DFT results

When Y2Ir4Ge3Si in P-4m2, tetragonal is calculated with r²SCAN, the volume per atom is 17 Å^3/atom.
We ran r²SCAN+U on Ra2Cu(PO4)2 in C2/m and found that its volume per atom is 17 Å^3/atom.
When KLiV2O6 in C2/c, monoclinic is calculated with r²SCAN, the volume per atom is 15 Å^3/atom.
We ran r²SCAN+U+rVV10 on TiF in R-3m, rhombohedral and found that its volume per atom is 13 Å^3/atom.
When SrAgGa2Si in Imm2, orthorhombic is calculated with r²SCAN, the volume per atom is 20 Å^3/atom.
When Sr2CrO4 in Pna21, orthorhombic is calculated with r²SCAN+U, the volume per atom is 15 Å^3/atom.
We ran r²SCAN on Ni2VGe in P21/m, monoclinic and found that its volume per atom is 12 Å^3/atom.
We ran r²SCAN+rVV10 on Rb3NaCe2Te6 in C2/m, monoclinic and found that its volume per atom is 38 Å^3/atom.
When Ti2NbBi in P4/mmm, tetragonal is calculated with r²SCAN, the volume per atom is 19 Å^3/atom.
We ran r²SCAN on CsK4Cu3F12 in Im-3, cubic and found that its volume per atom is 18 Å^3/atom.
We ran r²SCAN on Zr3NiGe2 in Pnma and found that its volume per atom is 18 Å^3/atom.
We ran r²SCAN+U on Tl2CrSnF6 in Pmmn, orthorhombic and found that its volume per atom is 19 Å^3/atom.
When Fe3RuPt12 in P4/mmm is calculated with r²SCAN, the volume per atom is 15 Å^3/atom.
We ran r²SCAN on SmHP4O12 in P-1 and found that its volume per atom is 13 Å^3/atom. When SmHP4O12 (P-1) is measured, the volume is 12.72 Å³/atom (diffraction).
When Sc3CrAl3Si2 in P-62m is calculated with r²SCAN, the volume per atom is 17 Å^3/atom.
When Sr2Cu4Sb3As in P-4m2 is calculated with r²SCAN, the volume per atom is 21 Å^3/atom.
When Sc2IrAgGa4 in Amm2, orthorhombic is calculated with r²SCAN, the volume per atom is 17 Å^3/atom.
When Mg5Pd10Si16 in F-43m, cubic is calculated with r²SCAN, the volume per atom is 16 Å^3/atom. When Mg5Pd10Si16 (F-43m) is measured, the volume is 16.09 Å³/atom (diffraction).
We ran r²SCAN on SrCu7Zn5 in Imm2, orthorhombic and found that its volume per atom is 14 Å^3/atom.
We ran r²SCAN on Ag3RuF8 in C222, orthorhombic and found that its volume per atom is 18 Å^3/atom.
When Ba4CaCu2Cr4F28 in C2, monoclinic is calculated with r²SCAN+U, the volume per atom is 14 Å^3/atom.
When YRh2Al3 in P6/mmm, hexagonal is calculated with r²SCAN, the volume per atom is 17 Å^3/atom.
When AgAu5Zn4 in P4/mmm is calculated with r²SCAN, the volume per atom is 16 Å^3/atom.
We ran r²SCAN+rVV10 on α-N2O4 and found that its volume per atom is 12 Å^3/atom. Experimentally, it has a volume of 12.94 Å³/atom (100 K, diffraction).